Computed values

We ran PET-OMat-S (machine-learned potential) on GeSi5 (space group P2_1/m, No. 11) and found that its atomic volume is 20.9 Å3/atom. We ran MACE-MPA-0 (machine-learned potential) on Ba2SrSnO (space group P4/mmm, No. 123) and found that its atomic volume is 31.6 Å3/atom. We ran MACE-MPA-0 (machine-learned potential) on RuIr3S8 (space group R-3, No. 148) and found that its atomic volume is 15.4 Å3/atom. When ZrTa2MoSi2 (space group Fmm2, No. 42) is calculated with r²SCAN, the atomic volume is 16.4 Å3/atom. We ran PET-OMat-S (machine-learned potential) on ordered Rb2Al2.5In0.5 (space group Imm2, No. 44) and found that its atomic volume is 34.0 Å3/atom. We ran PET-OMat-S (machine-learned potential) on FeCoNi6B4 (space group Amm2, No. 38) and found that its atomic volume is 8.7 Å3/atom. When MgTiO3 (space group P-1) is calculated with HSE06, the atomic volume is 14.2 Å3/atom. As measured, MgTiO3 (R-3) has a volume of 10.25 Å³/atom (diffraction). When Ca8CuNi3 (space group Pm, No. 6) is calculated with PBEsol, the atomic volume is 28.0 Å3/atom. We ran PET-OMAD-S (machine-learned potential) on PdPtAg7 (space group P-6) and found that its atomic volume is 16.3 Å3/atom. We ran MACE-MPA-0 (machine-learned potential) on Bi4Y3InO12 (space group P1, No. 1) and found that its atomic volume is 15.6 Å3/atom. When Sr3BeN2O (space group P4/mmm, No. 123) is calculated with HSE06, the atomic volume is 17.1 Å3/atom. When SrCuBi (space group P-6m2, No. 187) is calculated with r²SCAN, the atomic volume is 28.1 Å3/atom. When Pd2PtSn2 (space group Cmc2_1, No. 36) is calculated with PET-OMat-S (machine-learned potential), the atomic volume is 18.2 Å3/atom. When CuAlSeS (space group Cc, No. 9) is calculated with PET-OMat-S (machine-learned potential), the atomic volume is 20.3 Å3/atom. We ran r²SCAN on Hf2Sb (space group Fmmm) and found that its atomic volume is 21.8 Å3/atom. We ran SevenNet-l3i5 (machine-learned potential) on Sr2Cu2SSeF2 (space group P4mm) and found that its atomic volume is 17.9 Å3/atom.